DFT results

We ran PET-OMat-S (machine-learned potential) on Au3Ti (#123) and found that its shear modulus (Hill average) is 30.74 GPa, its Young's modulus (Hill average) is 85.76 GPa, its elastic constant C11 is 164.2 GPa, its elastic constant C12 is 119.2 GPa, its elastic constant C13 is 121.7 GPa and its elastic constant C33 is 169.7 GPa. When Ga2NAs (#156) (biaxial ε_∥ = +0.5%, (0001) plane) is calculated with r²SCAN, the lattice constant a is 3.602 Å, the lattice constant c is 5.986 Å, the density is 5.638 g/cm³, the mean distance to the nearest neighbour is 2.095 Å, the shortest distance from As to its first shell of neighbours is 2.338 Å and the longest distance from As to its first shell of neighbours is 2.451 Å. We ran r²SCAN on PtCu6Zn (P4/mmm) and found that its density is 10.90 g/cm³, its mean distance to the nearest neighbour is 2.560 Å, its lattice constant a is 5.172 Å, its lattice constant c is 3.654 Å and its mean distance from the Pt site to its 12 nearest neighbours is 2.600 Å. When Al2C (#164) is calculated with r2SCAN-L, the density of states within about 0.2 eV of the Fermi level is 0.144 states/eV per atom. We ran GGA-PBEsol on HfVF6 (Fm-3m) and found that its magnetic moment is 0.38 μB per atom. We ran PET-OMat-S (machine-learned potential) on HfSc2Se4 (#65) and found that its shear modulus (Hill average) is 40.93 GPa, its Young's modulus (Hill average) is 101.1 GPa, its Poisson's ratio (Hill average) is 0.235, its longitudinal speed of sound in a polycrystal is 4.392 km/s, its transverse speed of sound in a polycrystal is 2.585 km/s and its elastic Debye temperature is 301.5 K. When Y5B (#166) is calculated with r²SCAN, the volume is 29.3 Å³ per atom. We ran HSE on Cu2Al3Mo (#123) and found that its volume is 13.9 Å³ per atom. We ran HSE on Pb5SrS6 (#12) (under an applied pressure of 1.5 GPa) and found that its lowest optical phonon at the zone centre (negative if imaginary) is 48.77 cm⁻¹. We ran PET-MAD-S 1.6 (machine-learned potential) on Ga2AgAsSe2 (#119) and found that its shear modulus (Hill average) is 23.50 GPa, its Young's modulus (Hill average) is 61.87 GPa, its elastic constant C11 is 95.72 GPa, its elastic constant C12 is 24.03 GPa, its elastic constant C13 is 45.03 GPa and its elastic constant C33 is 86.78 GPa. We ran r²SCAN on 2H-CuAlO2 (P63/mmc) (-3% uniaxial strain along [1-100]) (remark: without LO-TO splitting) and found that its highest zone-center phonon is 880 cm⁻¹. Experiment gives unstrained CuAlO2 (rhombohedral delafossite, R-3m) a highest zone-centre phonon of 767.2 cm⁻¹ (Raman spectroscopy). When ordered Mg0.5Zn0.5Se (#33) is calculated with r2SCAN+D3(BJ), the electron effective mass is 0.18 electron masses.